First-principles data

Cs3F2I (space group P-3m1) by DFT (PBEsol) => calculated min. direct gap 3.259 eV
SrTe (space group P63/mmc), +1.2% uniaxial strain along [11-20] by GW (G₀W₀@r2SCAN) => calculated min. direct gap 3.538 eV; vs lab value: unstrained SrTe (Fm-3m): smallest direct gap = 3.6 eV (optical spectroscopy)
AtCl3 (space group Cmc21) by DD-r2SCANH => calculated min. direct gap 2.807 eV
HfZrS3Te (space group Cm), (100) plane strained biaxially by +1.5%, remaining dimensions unchanged by vdW-DF2 => calculated min. direct gap 0.445 eV
21R-silicon carbide, under uniaxial strain of +3.6% in the [1-100] direction by GFN1-xTB (tight binding) => calculated min. direct gap 2.892 eV; vs lab value: unstrained SiC (3C, F-43m): smallest direct gap = 6.0 eV (298 K)
AlB2N3 (space group P3m1) by DFT (PBEsol) => calculated min. direct gap 3.997 eV
zinc-blende ZnS (space group F-43m), +1% biaxial strain in the (111) plane by PBEsol+D3 => calculated min. direct gap 2.077 eV; vs lab value: unstrained ZnS (sphalerite, F-43m): band gap = 3.6 eV (at Γ)
cubic cesium potassium antimonide, (001) biaxial strain, ε = -1% by DD-RSH-CAM => calculated min. direct gap 1.703 eV; vs lab value: CsK2Sb (cubic, Fm-3m): band gap = 1.0 eV (p-type photocathode)
potassium hexafluorotantalate (KTaF6) (space group R-3m), fixed TlTaF6 cell by CAM-B3LYP+SOC => calculated min. direct gap 11.81 eV
ferroelectric LiNbO3 (space group R3c), +1.2% shear strain between [0001] and [1-100] by hybrid DFT (HSE06) => calculated min. direct gap 5.050 eV; vs lab value: unstrained LiNbO3 (R3c): smallest direct gap = 4.12 eV (optical absorption)
ScBiO3 (space group Cc) by DFT (PBEsol) => calculated min. direct gap 2.759 eV
Cs2Ge2BrCl5 (space group Cm) by TASK => calculated min. direct gap 3.918 eV